Computed values

Crystal  Space group  System  Functional  Remark  Result  expt.
NiMgO₂  Pmmm, orthorhombic  substitutional copper impurity at the nickel site, 1 in every 8 substituted  GGA-PBEsol  -  calculated E_gap (HOMO-LUMO) 0.000 eV  -
HgZn3Se2Te2  R3m  As substituting for Se (next to 1 Hg and 3 Zn), 25% As  HSE06  -  calculated E_gap (HOMO-LUMO) 0.000 eV  -
GaInLi₂Se₄  I4̄, tetragonal  neutral indium vacancy, 40-atom simulation cell  mBJ  -  calculated E_gap (HOMO-LUMO) 0.000 eV  -
Sn₄ZrS₂Se₈  P1, triclinic  -  rVV10  -  calculated E_gap (HOMO-LUMO) 0.000 eV  -
CuSbS  Pnma  -  r²SCAN+D3(BJ)  -  calculated E_gap (HOMO-LUMO) 0.000 eV  -
Ge₇Si₅  Pm, monoclinic  neutral germanium vacancy (site 6 of 7), 24-atom simulation cell  HSE06  -  calculated E_gap (HOMO-LUMO) 0.000 eV  -
Mg2ZnBN3  P63/mmc  As substituting for N (5-fold site), 16.7% As  HSE06  -  calculated E_gap (HOMO-LUMO) 0.000 eV  -
Ga₄In₄S₃Se₅  P3m1, trigonal  neutral interstitial gallium, 48-atom simulation cell  LDA  -  calculated E_gap (HOMO-LUMO) 0.000 eV  -
dilithium cuprate (Li₂CuO₂)  C2/m, monoclinic  -  r²SCAN0  -  calculated E_gap (HOMO-LUMO) 4.468 eV; maximum local spin moment 0.744 Bohr magnetons  Li2CuO2 (orthorhombic Immm): ordered moment 0.963 μB (single crystal, for Cu, 2 K, single-crystal neutron diffraction)
Ga₈As₅Sb₃  Pmm2, orthorhombic  neutral antimony vacancy (site 1 of 2), 32-atom simulation cell  r²SCAN+D3(BJ)  -  calculated E_gap (HOMO-LUMO) 0.000 eV  -
Ga₆P₂As₃Sb  Pmm2, orthorhombic  neutral phosphorus vacancy, 24-atom simulation cell  r²SCAN  -  calculated E_gap (HOMO-LUMO) 0.000 eV  -
carborundum (SiC)  P3m1, trigonal  substitutional lithium impurity at the silicon site (site 5 of 5), 1 in every 35 substituted  HISS  -  calculated E_gap (HOMO-LUMO) 1.315 eV; total magnetic moment per cell 3 Bohr magnetons; maximum local spin moment 0.419 Bohr magnetons  -
Y2VO5  C2/c  -  HISS  -  calculated E_gap (HOMO-LUMO) 4.038 eV; maximum local spin moment 0.784 Bohr magnetons  -
GaIn₇Te₈  C2, monoclinic  neutral indium vacancy (site 4 of 5), 32-atom simulation cell  GGA-PBEsol  -  calculated E_gap (HOMO-LUMO) 0.000 eV  -
Cu₂As₂ClF₉  P1, triclinic  dopants far apart  r²SCANh  not the ground state  calculated E_gap (HOMO-LUMO) 2.914 eV; total magnetic moment per cell 4 Bohr magnetons; maximum local spin moment 0.818 Bohr magnetons  -
petedunnite (ZnCaSi₂O₆)  -  substitutional indium impurity at the silicon site, 1 in every 8 substituted  DD-r²SCANH  -  calculated E_gap (HOMO-LUMO) 4.349 eV; total magnetic moment per cell 1 Bohr magnetons; maximum local spin moment 0.858 Bohr magnetons  -